As measured, ZrO2 (monoclinic, P21/c) has a shear modulus of 96 GPa (polycrystal, 298 K). As measured, ZrO2 (phase not stated) has a Young's modulus of 210 GPa (ceramic, sintered).
Task: estimate the DFT (PBE) result for anatase-type zirconia.
Answer: Hill shear modulus 39.83 GPa, polycrystalline Young's modulus (Hill) 111.0 GPa, second-order elastic constant C11 307.6 GPa, second-order elastic constant C12 103.5 GPa, second-order elastic constant C13 133.9 GPa and second-order elastic constant C33 210.1 GPa

Task: estimate the PET-OMAD-S (machine-learned potential) result for ordered Mg0.1Cd0.1Zn0.8Se [Pm, monoclinic].
Answer: Hill shear modulus 24.25 GPa, polycrystalline Young's modulus (Hill) 63.95 GPa, highest Γ-point phonon frequency of the simulation cell 312.6 cm^-1, formation energy referenced to the Cm phases of CdZn4Se5 and MgZn4Se5 -0.412 meV per atom, Poisson's ratio from the Hill-averaged bulk and shear moduli 0.319 and longitudinal sound speed in the polycrystalline material 4.196 km/s

Task: estimate the DFT-LDA result for chernovite-(Y) (yttrium arsenate).
Answer: Hill shear modulus 56.79 GPa, polycrystalline Young's modulus (Hill) 151.0 GPa, second-order elastic constant C11 271.7 GPa, second-order elastic constant C12 47.21 GPa, second-order elastic constant C13 95.27 GPa and second-order elastic constant C33 328.7 GPa

Q: What does Stillinger-Weber (force field) give for CdHg3S4 [P-43m]?
A: The Hill shear modulus is 28.14 GPa, the polycrystalline Young's modulus (Hill) is 73.99 GPa, the formation energy referenced to the F-43m phases of HgS and CdS is 0.033 meV per atom, the Poisson's ratio from the Hill-averaged bulk and shear moduli is 0.315, the longitudinal sound speed in the polycrystalline material is 3.862 km/s and the S-wave velocity of the polycrystalline material is 2.008 km/s.

Task: estimate the DFT (PBEsol) result for CsBC7 [Amm2, orthorhombic].
Answer: Hill shear modulus 57.04 GPa and polycrystalline Young's modulus (Hill) 143.6 GPa

Q: What does SevenNet-0+D3(BJ) (machine-learned potential) give for Bi4Pt4GdLa3 [P-43m, cubic]?
A: The Hill shear modulus is 26.52 GPa, the polycrystalline Young's modulus (Hill) is 72.12 GPa, the highest Γ-point phonon frequency of the simulation cell is 141.8 cm^-1, the formation energy referenced to the F-43m phases of GdPtBi and LaPtBi is 1.681 meV per atom, the Poisson's ratio from the Hill-averaged bulk and shear moduli is 0.360 and the longitudinal sound speed in the polycrystalline material is 3.261 km/s.

Q: What does PET-OMAD-S (machine-learned potential) give for ordered Si0.5Ge0.125Sn0.375 [P2, monoclinic]?
A: The Hill shear modulus is 29.21 GPa, the polycrystalline Young's modulus (Hill) is 75.67 GPa, the Poisson's ratio from the Hill-averaged bulk and shear moduli is 0.295 and the HV (empirical estimate) is 4.411 GPa.

Task: estimate the DFT (PBEsol) result for ordered NaBr0.25Cl0.75 [Pm-3m, cubic].
Answer: Hill shear modulus 14.53 GPa, polycrystalline Young's modulus (Hill) 36.60 GPa, formation energy referenced to the Fm-3m phases of NaCl and NaBr 9.360 meV per atom, Poisson's ratio from the Hill-averaged bulk and shear moduli 0.259, longitudinal sound speed in the polycrystalline material 4.213 km/s and S-wave velocity of the polycrystalline material 2.403 km/s

Q: What does PET-OMat-S (machine-learned potential) give for ZrAsP [Pmc21, orthorhombic]?
A: The Hill shear modulus is 73.72 GPa, the polycrystalline Young's modulus (Hill) is 182.4 GPa, the highest Γ-point phonon frequency of the simulation cell is 326.1 cm^-1 and the formation energy referenced to the Pnma phases of ZrAs2 and ZrP2 is 22.52 meV per atom.

Q: What does DFT (PBEsol) give for GeC3 [P-4m2, tetragonal]?
A: The Hill shear modulus is 230.5 GPa, the polycrystalline Young's modulus (Hill) is 539.0 GPa, the Poisson's ratio from the Hill-averaged bulk and shear moduli is 0.169, the longitudinal sound speed in the polycrystalline material is 10.48 km/s, the S-wave velocity of the polycrystalline material is 6.615 km/s and the ΘD (elastic) is 1059 K.

When Si (Fd-3m) is measured, the shear modulus is 66.5 GPa, the Young's modulus is 162 GPa, the C11 is 165.6 GPa (cubic, single crystal), the C12 is 63.9 GPa (cubic, single crystal, 298 K), the C44 is 80 GPa (cubic, single crystal, 298 K, adiabatic) and the Poisson's ratio is 0.27 (diamond, single crystal, 300 K).
Q: What does PET-OMAD-S (machine-learned potential) give for c-silicon?
A: The Hill shear modulus is 50.73 GPa, the polycrystalline Young's modulus (Hill) is 127.6 GPa, the second-order elastic constant C11 is 137.4 GPa, the second-order elastic constant C12 is 63.01 GPa, the second-order elastic constant C44 is 62.44 GPa and the Poisson's ratio from the Hill-averaged bulk and shear moduli is 0.258.

Q: What does PET-OMat-S (machine-learned potential) give for CoNi3B2 [Fmm2]?
A: The Hill shear modulus is 101.0 GPa, the polycrystalline Young's modulus (Hill) is 268.0 GPa, the Poisson's ratio from the Hill-averaged bulk and shear moduli is 0.326, the longitudinal sound speed in the polycrystalline material is 6.917 km/s, the S-wave velocity of the polycrystalline material is 3.515 km/s and the ΘD (elastic) is 570.6 K.

Task: estimate the MACE-MPA-0 (machine-learned potential) result for ordered Cd0.5Hg0.5Te0.875Se0.125 [P3m1, trigonal].
Answer: Hill shear modulus 12.54 GPa, polycrystalline Young's modulus (Hill) 33.49 GPa, second-order elastic constant C11 53.17 GPa, second-order elastic constant C12 29.55 GPa, second-order elastic constant C13 20.52 GPa and second-order elastic constant C33 57.77 GPa

Q: What does PET-OMat-S (machine-learned potential) give for BiSnSr2P2 [P4mm, tetragonal]?
A: The Hill shear modulus is 19.94 GPa, the polycrystalline Young's modulus (Hill) is 51.38 GPa, the second-order elastic constant C11 is 67.96 GPa, the second-order elastic constant C12 is 39.48 GPa, the second-order elastic constant C13 is 14.32 GPa and the second-order elastic constant C33 is 92.28 GPa.

Q: What does PET-MAD-S 1.6 (machine-learned potential) give for ordered Cs0.5Rb0.5CdF3 [Fm-3m, cubic]?
A: The Hill shear modulus is 26.99 GPa, the polycrystalline Young's modulus (Hill) is 70.90 GPa, the highest Γ-point phonon frequency of the simulation cell is 490.1 cm^-1, the Poisson's ratio from the Hill-averaged bulk and shear moduli is 0.314, the longitudinal sound speed in the polycrystalline material is 4.338 km/s and the S-wave velocity of the polycrystalline material is 2.261 km/s.

Q: What does PET-OMat-S (machine-learned potential) give for FeCu5PtNi [Amm2]?
A: The Hill shear modulus is 55.79 GPa, the polycrystalline Young's modulus (Hill) is 149.9 GPa, the highest Γ-point phonon frequency of the simulation cell is 251.2 cm^-1, the formation energy referenced to the P-6m2 phases of Fe6PtNi and Cu6PtNi is 25.36 meV per atom, the Poisson's ratio from the Hill-averaged bulk and shear moduli is 0.343 and the longitudinal sound speed in the polycrystalline material is 4.701 km/s.